First-principles data

Compound & Symmetry & Case & Theory & Remark & Result & measured \\
\hline
Ag2ZnSiO4 & P-3m1 & - & DFT-LDA & - & N(E) within ~0.2 eV of EF 0.460 states/eV per atom & - \\
HfZr3Se8 & P-3m1 & - & PET-OMat-S+D3(BJ) (machine-learned potential) & - & volume 24.4 Å3/atom & - \\
Zn₅LiO₃F₅ & R3m, No. 160 & - & SevenNet-0 (machine-learned potential) & - & bulk modulus B0 94 GPa & - \\
Ba₂SbI & P4/mmm, No. 123 & +2.4% biaxial strain in the (001) plane & DFT (PBE) & - & out-of-plane strain ε⊥ for the (001) orientation -0.371 % & - \\
V₃NbO₈ & C222, No. 21 & - & DFT (PBE) & - & N(E) within ~0.4 eV of EF 0.586 states/eV per atom; spin polarization around the Fermi energy 95.10 %; max. atomic spin moment ms 1.282 Bohr magnetons & - \\
Ni & Fm-3m & no spin & DFT (PBE) & doubtful: the average over energy may be far from the value at the Fermi level itself, and can even change the other way & N(E) within ~0.4 eV of EF 2.180 states/eV per atom & - \\
Sc2GaAlO6 & Cm & at 2.5 GPa & DFT (PBE) & - & volume 11.1 Å3/atom & - \\
In3AlP4 & R3m & on the lattice of In3AlAs4 & SCAN & - & calculated direct gap Eg,dir 0.826 eV & In3AlP4 (alloy, P63mc): band gap = 2.05 eV (nanostructure, 300 K, cathodoluminescence) \\
MoNiBa₂Se₆ & Fm3̄m, No. 225 & at 3 GPa & DFT (PBE) & doubtful & spin polarization around the Fermi energy 19.82 %; max. atomic spin moment ms 0.995 Bohr magnetons & - \\
HgCdAsI & P3m1, No. 156 & - & PBE+D3(BJ) & - & E_f -0.20 eV atom⁻¹ & - \\
ScGe₂SbSe₅ & P3m1, No. 156 & - & HSE06 hybrid DFT & - & calculated Eg 0.97 eV & - \\
LuLaO₃ & P3m1, No. 156 & +1.5% uniaxial strain along [11-20], other dimensions held & DFT (PBEsol) & - & calculated direct gap Eg,dir 4.426 eV & unstrained LuLaO3 (perovskite, Pnma): optical gap = 5.6 eV \\
ordered Hf₀.₅Zr₀.₅C & P4/mmm, No. 123 & -1.5% uniaxial strain along [100] & DFT (PBE) & without LO-TO splitting & highest optical phonon frequency at Γ 548 cm^-1 & - \\
Lu2Si2O7 & C2/m & -2.4% uniaxial strain along [100] & revPBE+D3 & - & calculated direct gap Eg,dir 5.079 eV & unstrained Lu2Si2O7 (C2/m): optical gap = 7.15 eV (10 K, exciton peak in synchrotron VUV luminescence excitation) \\
VNiGeSi & Pmn21 & - & DFT (PBEsol) & - & E_f -0.24 eV atom⁻¹ & - \\
Ga₂B₂N₃Sb & Amm2, No. 38 & on the lattice of Al2B2N3Sb & rSCAN & - & N(E) within ~0.2 eV of EF 0.204 states/eV per atom & - \\
Zn2SSe & P3m1 & - & DFT (PBEsol) & - & E_f -0.73 eV atom⁻¹ & - \\
SnMgN₂ & P3m1, No. 156 & - & RPBE & - & bulk modulus B0 100 GPa & - \\
Hf5Al2C3 & R-3m & - & LAK & - & volume 16.0 Å3/atom & - \\
Ga₂NAs & P4̄m2, No. 115 & +2.25% shear strain between [100] and [001] & HSE06 hybrid DFT & - & calculated Eg 0.00 eV & - \\
low quartz (SiO₂) & - & +3.6% biaxial strain in the (0001) plane & DFT (PBE) & - & calculated Eg 6.18 eV & unstrained SiO2 (quartz, P3121): band gap = 9.0 eV (approximate) \\
MoW₂N₃ & P6̄m2, No. 187 & - & LAK & - & N(E) within ~0.2 eV of EF 0.538 states/eV per atom & - \\
Al2PAs & R3m & +3% biaxial strain in the (0001) plane, other dimensions held & DFT-LDA & - & calculated direct gap Eg,dir 1.621 eV & - \\
CuK₂PCl₆ & Fm3̄m, No. 225 & - & SevenNet-l3i5 (machine-learned potential) & - & G_VRH 4.72 GPa; Hill Young's modulus EH 13.49 GPa; C11 31.62 GPa; C12 31.13 GPa; C44 14.57 GPa; νH 0.428 & - \\
InNbC2 & P63mc & - & DFT (PBE) & - & lowest Γ-point phonon frequency excluding acoustic modes (imaginary reported as negative) 53.65 cm^-1 & - \\
MoZrN₂ & P4/mmm, No. 123 & - & revPBE & - & N(E) within ~0.2 eV of EF 0.630 states/eV per atom; average Fermi velocity 5.220 10⁵ m/s & - \\
Cu3Pt & Imm2 & - & DFT (PBEsol) & - & volume 12.5 Å3/atom & - \\
alpha-ZrSi & - & -0.8% biaxial strain in the (001) plane & PET-MAD-S 1.6 (machine-learned potential) & - & volume 17.5 Å3/atom & unstrained ZrSi (Pnma): volume = 17.41 Å³/atom (diffraction) \\
CrN & P63/mmc & - & DFT (PBEsol) & - & volume 7.8 Å3/atom & CrN (Fm-3m): volume = 8.92 Å³/atom (diffraction) \\
Mg2Sn3O5 & R3m & - & DFT (PBE) & - & N(E) within ~0.2 eV of EF 0.197 states/eV per atom & - \\
ordered GaP₀.₂₅Sb₀.₇₅ & P4̄m2, No. 115 & on the lattice of In4PSb3 & DFT (PBEsol) & without LO-TO splitting & highest optical phonon frequency at Γ 244 cm^-1 & - \\
Si₂GeC & Cm, No. 8 & -1% uniaxial strain along [010] & r2SCAN meta-GGA & - & N(E) within ~0.2 eV of EF 0.110 states/eV per atom & - \\